Sr2HfTiO6 (I4/m), -1% uniaxial strain along [110] by MACE-MPA-0 (machine-learned potential) → volume 13.0 Å³/atom
Cd3 S5 Te1 Zn3 (#156) by PBEsol → volume 23.3 Å³/atom
beta-silicon nitride, P63 starting geometry by CHGNet 0.3.0 (machine-learned potential) → volume 10.6 Å³/atom; vs experiment: volume = 10.39 Å³/atom (150 K, diffraction)
Mg1 Se3 Zn2 (#156) by PBEsol → volume 23.6 Å³/atom
Au1 Ga1 S1 Se1 (#187) by PBE+D3(BJ) (remark: doubtful) → volume 24.2 Å³/atom
Bi3 Pt2 (#194) by r2SCAN → volume 25.0 Å³/atom
Ge1 O7 Si1 Y2 (#8), biaxially strained by +1% in the (010) plane by PBE → volume 14.0 Å³/atom
Br2 Cd1 Cl2 Zn1 (#8), biaxially strained by +3% in the (100) plane by r²SCAN+D3(BJ) → volume 25.8 Å³/atom